Calculated properties

Q: What does LDA give for Cs2MnTe2 (Ibam)?
A: The largest atomic spin magnetic moment is 4.682 μB.

Task: estimate the LDA result for NiPtF6 (R-3) (-0.75% biaxial strain in the (0001) plane).
Answer: largest atomic spin magnetic moment 1.536 μB, E_strained − E_unstrained 0.396 meV/atom and average in-plane normal stress (+ tensile, − compressive) -0.541 GPa

Task: estimate the PBE+U result for RhCrTlO4 (C2/c).
Answer: largest atomic spin magnetic moment 2.920 μB

Q: What does r2SCAN give for a sheet of CrPCl?
A: The largest atomic spin magnetic moment is 2.673 μB.

Q: What does PBE+U give for V2LaBaO6 (P4/mmm)?
A: The largest atomic spin magnetic moment is 1.440 μB.

Task: estimate the PBE+U result for MnIn3F6 (P4/mnc).
Answer: largest atomic spin magnetic moment 4.600 μB

Task: estimate the LDA result for Ga2FeMnF10 (C2/m).
Answer: largest atomic spin magnetic moment 4.650 μB

Q: What does r2SCAN give for Sr7MnIr2O12 (R32)?
A: The largest atomic spin magnetic moment is 4.470 μB.

Q: What does r2SCAN give for V4Mn2Ni3O18 (P-1)?
A: The largest atomic spin magnetic moment is 2.860 μB.

Q: What does r2SCAN give for V2GeO4F2 (Pnma)?
A: The largest atomic spin magnetic moment is 1.522 μB.

Task: estimate the PBE result for Cr2CdS4 thiospinel (under biaxial strain of -0.5% in the (001) plane).
Answer: largest atomic spin magnetic moment 2.716 μB, E_strained − E_unstrained 0.297 meV/atom and average in-plane normal stress (+ tensile, − compressive) -0.488 GPa
As measured, unstrained Cr2CdS4 (normal cubic spinel, Fd-3m) has an ordered moment of 3 μB (single crystal, for Cr, 2 K, SQUID magnetometry).

Task: estimate the r2SCAN+rVV10 result for CuPb2TeO6 (I4/m) (under biaxial strain of -1% in the (001) plane).
Answer: largest atomic spin magnetic moment 0.683 μB, E_strained − E_unstrained 1.812 meV/atom and average in-plane normal stress (+ tensile, − compressive) -2.283 GPa